{"compound": "In3Ga5Se5S3", "space_group": "P3m1, trigonal", "system": "under 1 GPa", "method": "rVV10", "calculated band-gap energy [eV]": 0.3}
{"compound": "Ag2ZnSiO4", "space_group": "Pc, monoclinic", "system": "+1% axial strain in the [001] direction", "method": "r²SCAN", "volume [Å^3/atom]": 13, "experiment": "unstrained Ag2ZnSiO4 (Pc): volume = 12.98 Å³/atom (diffraction)"}
{"compound": "ZrVCSi", "space_group": "P-3m1, trigonal", "method": "r²SCAN", "300 K lattice-scattering resistivity in the basal plane [uOhm cm]": 28.42, "phonon-limited resistivity along the c axis at room temperature [uOhm cm]": 46.97, "total EPC strength λ": 0.406, "electron mean free path at room temperature [nm]": 5.789}
{"compound": "MgAgAs-type LuNiSb", "system": "under 4 GPa", "method": "HSE06", "calculated direct band gap [eV]": 1.679}
{"compound": "SnPtS2Se2", "space_group": "C2", "method": "PET-OMAD-S (machine-learned potential)", "remark": "without LO-TO splitting", "highest optical phonon frequency at Γ [cm⁻¹]": 334}
{"compound": "LaCuGa", "space_group": "Imm2", "method": "r²SCAN", "total EPC strength λ": 0.355, "electron mean free path at room temperature [nm]": 5.371}
{"compound": "MgRh5", "space_group": "P-62m, hexagonal", "system": "(0001) biaxial strain, ε = +1%", "method": "HSE03", "volume [Å^3/atom]": 14}
{"compound": "SnSi6C", "space_group": "Pm, monoclinic", "system": "-2.25% equibiaxial strain in (100), other strain components zero", "method": "GGA-PBEsol", "E_strain [meV atom⁻¹]": 14.65, "avg. in-plane stress (+ = tension) [GPa]": -5.971}
{"compound": "Rb2AcLaSe4", "space_group": "P2/m, monoclinic", "method": "HSE06", "incompressibility [GPa]": 32}
{"compound": "HfOsP", "space_group": "P-62m, hexagonal", "method": "GGA-PBEsol", "volume [Å^3/atom]": 15}
{"compound": "RhPt2Zn", "space_group": "Cmmm, orthorhombic", "system": "(001) biaxial strain, ε = -1.5%", "method": "r²SCAN", "remark": "doubtful", "E_strain [meV atom⁻¹]": 9.186}
{"compound": "Heusler FeCo2Ge", "space_group": "Fm-3m, cubic", "system": "-1.2% axial strain in the [110] direction", "method": "SevenNet-0 (machine-learned potential)", "lowest Γ-point phonon frequency excluding acoustic modes (imaginary reported as negative) [cm⁻¹]": 71.27}
{"compound": "SiAsN", "space_group": "P213", "method": "GGA-PBEsol", "conduction-band effective mass [m_e]": 0.27}
{"compound": "Zr2MoS6", "space_group": "C2/m, monoclinic", "method": "r2SCAN+rVV10", "density of electronic states g(E) within roughly 0.2 eV on either side of the Fermi level [states/eV per atom]": 0.344, "spin polarization ratio near the Fermi energy [%]": 99.83, "largest on-site spin moment [μ_B]": 1.515}
{"compound": "TiV2Ga4", "space_group": "I4/mmm, tetragonal", "method": "HSE06", "volume [Å^3/atom]": 15}
{"compound": "Rb3K3TeS2Se3", "space_group": "R3", "method": "r²SCAN", "conduction-band effective mass [m_e]": 0.40}